DFT results

With PET-OMat-S (machine-learned potential), we obtain for As2 Ga3 P1 [Cm] a volume per atom of 22.8 Å³ per atom.

With MACE-MPA-0 (machine-learned potential), we obtain for HfTiNb2Si8 [Imm2] a volume per atom of 15.1 Å³ per atom.

With DFT (LDA), we obtain for V2AlC MAX phase [P63/mmc] (+1% uniaxial strain along [0001]) a volume per atom of 11.5 Å³ per atom.

Calculations on Al1 Ga1 In2 O6 [R3] with MACE-MPA-0 (machine-learned potential) yield a volume per atom of 11.0 Å³ per atom.

With DFT-PBEsol, we obtain for ordered Zr₀.₇₅Hf₀.₂₅O₂ [P4̄m2] a volume per atom of 11.0 Å³ per atom.

Calculations on As5 Ga5 In1 Sb1 [P3m1] (+2% biaxial strain in the (0001) plane) with PET-MAD-S 1.6+D3(BJ) (machine-learned potential) yield a volume per atom of 25.1 Å³ per atom.

Calculations on TaVS5 [I4mm] (at 1.5 GPa) with PET-OMat-S (machine-learned potential) yield a volume per atom of 31.1 Å³ per atom.

Calculations on Ag1 Al1 Cu2 [P6̄m2] with EAM (force field) yield a volume per atom of 14.6 Å³ per atom.

With DFT-PBEsol, we obtain for N3 Ta2 V1 [P6̄] (-0.75% biaxial strain in the (0001) plane) a volume per atom of 10.4 Å³ per atom.

Calculations on Al2 Br8 K1 Rb1 [Cmmm] with DFT-PBEsol yield a volume per atom of 31.7 Å³ per atom.

Calculations on Pb6 S3 Se1 Te2 [C2/m] (-1.6% uniaxial strain along [100]) with PET-OMAD-S (machine-learned potential) yield a volume per atom of 28.5 Å³ per atom.

Calculations on ordered InSb₀.₂₅P₀.₇₅ [P4̄3m] with GFN1-xTB (tight binding) yield a volume per atom of 28.2 Å³ per atom.

Calculations on N1 Pr1 [Fm3̄m] with DFT-r2SCAN yield a volume per atom of 16.7 Å³ per atom. Experimentally, it has a volume of 18.63 Å³/atom (diffraction).

Calculations on Mo1 N2 Zr1 [P6̄m2] with PET-MAD-S 1.6 (machine-learned potential) yield a volume per atom of 12.8 Å³ per atom.

With rev-vdW-DF2, we obtain for Ge1 O4 Pb3 [Cm] a volume per atom of 18.0 Å³ per atom.

With PET-OMat-S+D3(BJ) (machine-learned potential), we obtain for Ge2 Hf1 O8 Ti1 [Pmm2] (+3% uniaxial strain along [010]) a volume per atom of 11.4 Å³ per atom.